Within HSE06, rhombohedral Cd$_{2}$SSe in R$\bar{3}$m, #166 is found to have a calculated direct gap E$_{g}$,dir of 0.776 eV. Within HSE06+D3, hexagonal GaBN$_{2}$ in P$\bar{6}$m2, #187 (at p = 1 GPa) is found to have a ΔV/V of -4.785 %. Within vdW-DF-C09, orthorhombic HgBrI in Cmc2$_{1}$, #36 (at p = 2 GPa) (remark: doubtful) is found to have a calculated band gap of 1.27 eV. Experimentally, HgBrI (alloy, Cmc21) at ambient pressure has a band gap of 2.7 eV (approximate absorption edge from UV-vis diffuse reflectance). monoclinic Pd$_{3}$Fe$_{7}$ in C2/m, #12 (alternating spin-up and spin-down (010) planes) was studied in HSE06, where its magnetization M equals 0.00 μB per atom.